CHGNet 0.3.0 (machine-learned potential) gives rocksalt lanthanum monoxide (No. 225) (biaxial ε∥ = -1.5%, (001) plane) a strain energy per atom of 1.586 meV atom⁻¹ and a mean in-plane stress (negative in compression) of -0.997 GPa.
PBEsol gives gamma-TaNO a wavenumber of the lowest-lying optical phonon at the Brillouin zone centre (negative if imaginary) of 68.23 cm-1.
r2SCAN gives TaMo5 (No. 10) (+2% [100] uniaxial strain) an a of 4.572 angstrom, a b of 4.450 angstrom, a length of lattice vector c of 5.267 angstrom, a theoretical density of 11.36 g cm⁻³, a mean distance to the closest neighbouring atom of 2.719 angstrom and a min. Ta–1NN distance of 2.739 angstrom.
AM05+SOC predicts that Hf2VPt (No. 225) has a magnetic moment of 0.25 μB/atom.
AM05 predicts that cubic LaFeO3 (Pm-3m) has a DOS within ~0.2 eV of EF of 0.477 states/eV per atom, a spin polarization around the Fermi energy of -54.55 % and a largest on-site spin moment of 2.795 Bohr magnetons. Measurements on LaFeO3 (orthorhombic perovskite, Pnma) find an ordered moment of 4.6 μB (for Fe).
r2SCAN predicts that Hf3Pt2 (No. 164) has an E_form of -0.78 eV per atom.
HISS+SOC predicts that BiSbV2O8 (No. 3) (biaxial ε∥ = +1.5%, (100) plane) has a calculated energy band gap of 3.88 eV.
MACE-MPA-0 (machine-learned potential) predicts that Sc2IrPd (No. 123) has an elastic tensor component C44 of 58.51 GPa, a ν_VRH of 0.344, an aggregate compressional wave velocity VP of 4.552 km s⁻¹, a vt (polycrystal) of 2.223 km s⁻¹ and a Debye temperature from elastic wave velocities of 286.6 K.
r2SCAN+SOC gives YAlSi (No. 109) a V/N of 20.3 Å^3/atom. Experiment gives YAlSi (Cmcm) a volume of 19.57 Å³/atom (diffraction).
r2SCAN predicts that ZnSe (zinc(II) selenide) (No. 181) has a V/N of 20.6 Å^3/atom. In the lab, ZnSe (F-43m) shows a volume of 22.76 Å³/atom (diffraction).
PBEsol predicts that Ti4B3C (No. 8) has an incompressibility of 233 GPa.
r2SCAN predicts that SrCa3Cu2 (No. 99) has a ρ × λ parallel to the c axis of 15.37 10⁻¹⁶ Ω m².
HSE06 gives Ce4Mn4SiGe3 (No. 107) (20 GPa) a calculated energy band gap of 0.00 eV.
LDA predicts that SbGa3N3As (No. 156) has a DOS within ~0.2 eV of EF of 0.243 states/eV per atom.
HSE06 gives WIr4Al5 (P4/mmm) an E_form of -0.88 eV per atom.
PBEsol gives CdPb2Sn2Te5 (No. 44) (remark: without LO-TO splitting) a highest phonon wavenumber at q = 0 (without LO–TO splitting) of 121 cm-1.
r2SCAN predicts that CuNi3Al4 (No. 65) has a resistivity ρ at 300 K of 6.4 μΩ-cm.
PET-MAD-S 1.6 (machine-learned potential) predicts that NbVW (No. 164) has an elastic tensor component C44 of 47.82 GPa, a largest normal-mode wavenumber at the simulation cell's Brillouin-zone center of 248.1 cm-1, an excess enthalpy over a mechanical mixture of P-3m1 V2W and P-3m1 Nb2W of 17.44 meV atom⁻¹, a ν_VRH of 0.373, an aggregate compressional wave velocity VP of 4.486 km s⁻¹ and a vt (polycrystal) of 2.018 km s⁻¹.
PBEsol gives GeSi3C6 (No. 8) (10 GPa) a DOS within ~0.2 eV of EF of 0.164 states/eV per atom.
PET-OMat-S+D3(BJ) (machine-learned potential) gives CaO (calcia) (+1.8% shear deformation between [110] and [001]) a strain energy per atom of 1.006 meV atom⁻¹ and a τ_shear of 1.282 GPa.
PBEsol predicts that Y2IrGa3 (No. 8) has a DOS within ~0.2 eV of EF of 0.561 states/eV per atom, an arithmetic mean of the Voigt and Reuss shear moduli of 46.74 GPa, a VRH-averaged elastic modulus E of 121.3 GPa, an orientationally averaged unscreened plasma frequency of 3.870 eV, a direction-averaged ρλ of 15.52 10⁻¹⁶ Ω m² and a ν_VRH of 0.298.
LDA gives Fe (elemental iron) (No. 225) (7.5 GPa) (remark: doubtful) an incompressibility of 378 GPa. Experiment gives Fe (phase not stated) at ambient pressure a bulk modulus of 172.1 GPa (80 K).
LDA gives AlGa2P2Sb (No. 8) (biaxial ε∥ = +2%, (100) plane) a calculated energy band gap of 0.73 eV.
r2SCAN predicts that Cu4ZnAl (No. 12) (remark: doubtful: it relaxed to a cell whose proportions differ from the given one's by over 8%; without LO-TO splitting) has a highest phonon wavenumber at q = 0 (without LO–TO splitting) of 310 cm-1.